| Formula | Space group | observed | Method | Atomic volume [A^3/atom] |
|---|---|---|---|---|
| aluminum nitride | Fm3̄m, #225 | AlN (P63mc): volume 10.43 Å³/atom (diffraction) | DFT-r2SCAN | 8.2 |